First-principles data

* InGa2AlP4 (R3m): GGA-PBEsol (remark: doubtful) average ε∞ 10.18, long-wavelength refractive index n∞ averaged over polarisation directions 3.190
* CdHg6Te7 (R3m), on the lattice of MgHg6Te7: r²SCAN mean NN distance 2.838 Å, average distance from the Cd site to its 4 nearest neighbors 2.835 Å
* HgMn3SeTe3 (P3m1, trigonal): HSE06 (remark: not the ground state) V/N 31.8 Å^3/atom
* Sn2PtS6 (P-3m1, trigonal): r2SCAN+rVV10 (remark: without LO-TO splitting) highest-frequency Γ mode without LO–TO splitting 369 cm^-1
* Ga2AlSb2As (Imm2): AM05 harmonic mean of the directional hole effective masses 0.098 m_e
* tau-MnAl (P4/mmm, tetragonal), (110) biaxial strain, ε = -0.8%: HSE06 (remark: doubtful) lowest q = 0 optical phonon frequency ν_opt (minus sign if imaginary) 252.4 cm^-1
* In2ZrN2 (R-3m, rhombohedral): HSE06+D3(BJ) (remark: doubtful: the k-points may have missed a band edge, or a crossing of bands) calculated E_gap 0.42 eV
* Y2Ga2AlN5 (R-3m, rhombohedral): r²SCAN calculated E_gap 1.39 eV
* MgCdSn2O6 (Pm): AM05 enthalpy of formation -1.66 eV atom⁻¹
* PbSi3 (P-4m2, tetragonal): MS-PBEl DOS near EF (about ±0.2 eV) 0.037 states/eV per atom
* HgZn3O4 (P-4m2): vdW-DF2 V/N 14.5 Å^3/atom
* LuMgNO (P4/mmm, tetragonal): GGA-PBEsol enthalpy of formation -2.23 eV atom⁻¹
* alpha-GeTe, +3% uniaxial strain parallel to [11-20]: TPSSh calculated E_gap 0.66 eV; vs experimental value: unstrained GeTe (R3m): optical gap 0.8 eV (crystalline, approximate absorption edge, probably Burstein-shifted above the true gap)
* SnH4 (C2/c, monoclinic), under 3 GPa pressure: HSE06+D3 calculated smallest direct gap 5.513 eV
* MgGe2O5 (Cmcm, orthorhombic): GGA-PBEsol εs 12.4
* α-PbO, +3% uniaxial strain parallel to [001]: rev-vdW-DF2 (remark: doubtful: the pseudopotential, basis or grid may have caused an error) ΔE vs. the undeformed cell 0.399 meV/atom, axial stress under uniaxial loading (tensile positive) 0.434 GPa
* Ag2Au2SnSb (P4mm, tetragonal): r²SCAN enthalpy of formation -0.03 eV atom⁻¹
* InGa3As4 (Pm, monoclinic): GGA-PBEsol V/N 24.0 Å^3/atom
* Ca8SnGeP2 (I4/mmm): MACE-MPA-0 (machine-learned potential) polycrystalline transverse sound velocity 2.540 km/s, ΘD (elastic) 272.0 K
* YPd5Sn (P4/mmm): GGA-PBEsol room-temperature resistivity 7.4 uOhm cm
* VMoSe4 (P-6m2, hexagonal): LDA magnetization M 0.00 μB/atom
* Y2Hf2O7 (C2/m): GGA-PBEsol bulk modulus B0 112 GPa
* Bi2Pt (Fm-3m): PET-OMAD-S (machine-learned potential) V/N 26.0 Å^3/atom; vs experimental value: Bi2Pt (Pa-3): volume 25.09 Å³/atom (diffraction)
* V2In3 (C2/m, monoclinic): r²SCAN mean distance between the In site and its first-shell neighbors 3.165 Å